DFT results

compound; space group; system; method; remark; result; observed
HfMnPdRh; F-43m; -; SCAN; doubtful: it includes the strain energy of another functional's geometry; formation enthalpy -0.74 eV/atom; -
ordered Cs0.5Rb0.5AlS2; C2; -; r²SCAN; -; "ε∞ (isotropic average) 3.235; long-wavelength index of refraction (isotropic average) 1.799"; -
In2Al5N4As3; R3m; -; MACE-MPA-0 (machine-learned potential); doubtful: it relaxed to a cell whose proportions differ from the given one's by over 8%; formation enthalpy -0.60 eV/atom; -
Cd5S2Te3; I-4m2; -; PET-OMAD-S (machine-learned potential); -; "arithmetic mean of the Voigt and Reuss shear moduli 14.59 GPa; VRH Young's modulus 39.65 GPa; c11 72.50 GPa; c12 28.14 GPa; c13 41.03 GPa; c33 55.62 GPa"; -
B2NP; Pmc21; -; GAM; doubtful; εs 9.7; -
lanthanum aluminum germanide; P-6m2; -; HISS; -; calculated energy gap 0.00 eV; LaAlGe (I41md): band gap 0 eV (a metal, no gap)
rock-salt CaSe; Fm-3m; -; LDA; -; "arithmetic mean of the Voigt and Reuss shear moduli 37.94 GPa; VRH Young's modulus 93.33 GPa; c11 133.5 GPa; c12 19.65 GPa; c44 28.75 GPa; frequency of the highest optical mode at Γ in the computed cell 210.0 cm⁻¹"; -
Mg4Zn3O7; I4/mmm; -3% biaxial strain in the (001) plane; r²SCAN; -; "total energy per atom referenced to zero strain 19.20 meV/atom; mean biaxial stress (tension positive) -11.53 GPa"; -
Hf6Al3C2N; C2/m; -; PBEsol; -; "polycrystalline P-wave velocity 5.011 km s⁻¹; S-wave velocity of the polycrystalline material 2.891 km s⁻¹; Debye temperature derived from elastic moduli 379.6 K"; -
InZn; Fd-3m; -; r²SCAN; -; formation enthalpy 0.22 eV/atom; -
ordered Hg0.5Zn0.5S0.75Se0.25; P3m1; -; PBEsol; -; "arithmetic mean of the Voigt and Reuss shear moduli 19.63 GPa; VRH Young's modulus 53.31 GPa; c11 84.18 GPa; c12 47.11 GPa; c13 46.23 GPa; c33 124.7 GPa"; -
stannite-type Cu2ZnSiTe4; -; -0.75% uniaxial strain along [110]; r²SCAN; -; "total energy per atom referenced to zero strain 0.351 meV/atom; applied uniaxial stress (σ > 0 for tension) -0.566 GPa"; -
MgInGaO4; R3m; -2% biaxial strain in the (0001) plane; SevenNet-l3i5 (machine-learned potential); -; volume 11.8 Å3/atom; -
SrAlB2O6; R-3; -; HSE06; -; calculated energy gap 0.00 eV; -
Ca2Ru; Fm-3m; -; LDA; -; lowest ω_opt(Γ) (< 0 if imaginary) 139.7 cm⁻¹; -
molybdenum monocarbide; Cmcm; -; HISS; without LO-TO splitting; highest phonon wavenumber at q = 0 (without LO–TO splitting) 574 cm⁻¹; -
Zr4CdGa; I422; -2% uniaxial strain along [110]; HSE06; -; calculated energy gap 0.00 eV; -
α-lithium oxide; -; +3% uniaxial strain along [001]; r²SCAN; -; εs 7.3; Li2O (Fm-3m): static permittivity 8.06 (by infrared reflectivity, on a single crystal)
α-ThSi2-type lanthanum disilicide; I41/amd; -; r²SCAN; -; lowest ω_opt(Γ) (< 0 if imaginary) 107.7 cm⁻¹; -
MgRuSn2O6; C2/m; -; r²SCAN; doubtful: it relaxed to a cell whose proportions differ from the given one's by over 8%; "S-wave velocity of the polycrystalline material 2.776 km s⁻¹; Debye temperature derived from elastic moduli 410.1 K"; -
LaZrSi3; P63/mmc; -; PBEsol; -; "c33 180.2 GPa; c44 65.37 GPa; Poisson's ratio (Hill) 0.231; polycrystalline P-wave velocity 6.224 km s⁻¹; S-wave velocity of the polycrystalline material 3.681 km s⁻¹; Debye temperature derived from elastic moduli 443.5 K"; -
Na2HgSiSeTe3; Cm; -; LDA; -; volume 28.9 Å3/atom; -
Li3VSe2Te2; Cmm2; -; MACE-MPA-0 (machine-learned potential); -; bulk modulus B0 11 GPa; -
SbTeSe; C2/m; -; MS-B86bl; -; formation enthalpy -0.10 eV/atom; -
ordered In0.25Ga0.5Al0.25P; P-42m; -; PET-MAD-S 1.6 (machine-learned potential); -; formation enthalpy -0.52 eV/atom; -
CdAlSbTe; R3m; -; PET-OMAD-S+D3(BJ) (machine-learned potential); -; volume 30.3 Å3/atom; -
MgGa2GeN4; I-42m; -; PET-OMat-S (machine-learned potential); -; "arithmetic mean of the Voigt and Reuss shear moduli 93.90 GPa; VRH Young's modulus 234.3 GPa; c11 238.8 GPa; c12 108.5 GPa; c13 120.9 GPa; c33 216.4 GPa"; -
chalcopyrite CuBSe2; I-42d; -3% biaxial strain in the (100) plane; r²SCAN; -; lowest ω_opt(Γ) (< 0 if imaginary) 68.41 cm⁻¹; -
CoNi3; I4/mmm; -; EAM (force field); -; "arithmetic mean of the Voigt and Reuss shear moduli 79.60 GPa; VRH Young's modulus 208.1 GPa; c11 238.1 GPa; c12 150.8 GPa; c13 150.3 GPa; c33 237.3 GPa"; -
CsNa2InCl6; R3; -; PBEsol; -; εs 7.6; -
SnGe3Si6; I-4m2; -; r²SCAN; -; formation enthalpy 0.07 eV/atom; -
ordered In0.75Al0.25As; P3m1; +1.5% biaxial strain in the (0001) plane, other dimensions held; PET-OMAD-S (machine-learned potential); -; lowest ω_opt(Γ) (< 0 if imaginary) 36.71 cm⁻¹; -